## Be3PbS4 [P-43m, cubic]
PET-OMat-S (machine-learned potential) results
ΔHf: -0.58 eV atom⁻¹

## RuCo5 [Cmmm, orthorhombic]
DFT (r2SCAN) results
remark: doubtful: it includes the strain energy of another functional's geometry
ΔHf: 0.11 eV atom⁻¹

## Ni6HfGe4 [P-6m2, hexagonal]
DFT (r2SCAN) results
ΔHf: -0.38 eV atom⁻¹

## TiNi [R-3m]
MS0 results
ΔHf: -0.10 eV atom⁻¹
lab value: TiNi (phase not stated): formation enthalpy -67 kJ/mol (298 K)

## FeNO4 [C2, monoclinic]
DFT (r2SCAN) results
remark: doubtful: it includes the strain energy of another functional's geometry
ΔHf: -0.42 eV atom⁻¹

## In4NPAs2 [P-4m2, tetragonal]
DFT (r2SCAN) results
ΔHf: -0.19 eV atom⁻¹

## TiAl3-type VPt3
DFT (PBEsol) results
ΔHf: -0.47 eV atom⁻¹
lab value: formation enthalpy -110 kJ/mol, or -0.284 eV/atom (direct synthesis calorimetry at 1473 K)

## CCl2F3I [Cmce]
r2SCAN+rVV10 results
ΔHf: -1.15 eV atom⁻¹

## V3Mo2Cr4 [P-3m1, trigonal]
vdW-DF2 results
remark: doubtful: it includes the strain energy of another functional's geometry
ΔHf: 0.03 eV atom⁻¹

## In4P3As [R3m]
DFT (r2SCAN) results
ΔHf: -0.38 eV atom⁻¹

## Ca3CdZn2N2As2 [Pm]
hybrid DFT (HSE06) results
ΔHf: -0.67 eV atom⁻¹

## KBaHgSb [P-43m]
DFT (r2SCAN) results
ΔHf: -0.81 eV atom⁻¹

## CsVCl6 [R-3m, rhombohedral]
LDA+SOC results
ΔHf: -1.48 eV atom⁻¹

## Cu2GeO3 [Cm]
DFT (PBEsol) results
ΔHf: -0.81 eV atom⁻¹

## A15 niobium-germanium
PET-OMat-S (machine-learned potential) results
ΔHf: -0.29 eV atom⁻¹

## BiInF6 [P3]
DFT (r2SCAN) results
ΔHf: -2.66 eV atom⁻¹